Computed values

Compound & Space group & System & Method & Remark & Result & observed \\
\hline
alpha-cristobalite GeO₂ & - & - & G0W0+BSE & - & ground-state direct-exciton binding energy 1.109 eV; BSE refractive index at 589 nm 1.605 & GeO2 (quartz, P3121): refractive index = 1.735 \\
rhombohedral CsIF₆ & R3̄, #148 & - & HSE06+BSE & - & ground-state direct-exciton binding energy 2.505 eV; first bright exciton energy E_X 2.929 eV; strong optical absorption onset E_onset at 10 μm⁻¹ 2.817 eV; power reflection coefficient at 589 nm 6.760 %; refractive index at 589 nm 1.703 & - \\
rhombohedral Ag₃GeF₇ & R3m, #160 & - & HSE06+BSE & - & ground-state direct-exciton binding energy 0.981 eV & - \\
rhombohedral KAuC₂N₂ & R3̄m, #166 & - & HSE06+BSE & - & ground-state direct-exciton binding energy 1.692 eV; first bright exciton energy E_X 3.135 eV; BSE refractive index at 589 nm 1.846 & KAuC2N2 (R-3): refractive index = 1.602 (powder, at 589 nm, in the basal plane, grain immersion in white light) \\
trigonal LaScWO₆ & P312, #149 & using the LaAlWO₆ cell parameters & G0W0+BSE & doubtful & ground-state direct-exciton binding energy 0.920 eV; first bright exciton energy E_X 4.789 eV; BSE refractive index at 589 nm 2.203 & - \\
rhombohedral PbB₂ZrO₆ & R3̄, #148 & - & HSE06+BSE & - & ground-state direct-exciton binding energy 0.632 eV; first bright exciton energy E_X 4.968 eV; BSE refractive index at 589 nm 2.139 & - \\
K2HfHF5 & Amm2 & at 8 GPa & HSE06+BSE & - & ground-state direct-exciton binding energy 1.916 eV; first bright exciton energy E_X 5.183 eV; strong optical absorption onset E_onset at 10 μm⁻¹ 5.000 eV; power reflection coefficient at 589 nm 7.000 %; refractive index at 589 nm 1.720 & - \\
monoclinic SnS₂O₈ & C2/m, #12 & - & G0W0+BSE & - & ground-state direct-exciton binding energy 1.319 eV; BSE refractive index at 589 nm 1.683 & - \\
CO₂-III & - & uniaxial strain ε = +1.2% along [100] & HSE06+BSE & - & ground-state direct-exciton binding energy 4.890 eV; BSE refractive index at 589 nm 1.501 & unstrained CO2 (solid, Pa-3): refractive index = 1.41 (at 589 nm) \\
double perovskite Ca₃WO₆ & - & uniaxial strain ε = +2.4% along [100] & HSE06+BSE & - & ground-state direct-exciton binding energy 1.284 eV; first bright exciton energy E_X 4.026 eV; strong optical absorption onset E_onset at 10 μm⁻¹ 3.938 eV; power reflection coefficient at 589 nm 13.38 %; refractive index at 589 nm 2.154 & - \\
C12H10Cl2ZnN2O4 & P-1 & - & HSE06+BSE & - & ground-state direct-exciton binding energy 1.406 eV & - \\
rhombohedral SrHfF₆ & R3̄, #148 & - & HSE06+BSE & - & ground-state direct-exciton binding energy 3.323 eV; first bright exciton energy E_X 6.696 eV; BSE refractive index at 589 nm 1.444 & - \\